Simulation summary

an estimate of Ce³⁺'s light (r²SCAN+U ΔSCF and a learned potential's force constants) run on BaInI₃ (#62) finished: est. emission FWHM per band (Ce³⁺ doublet, 300 K) = 106 meV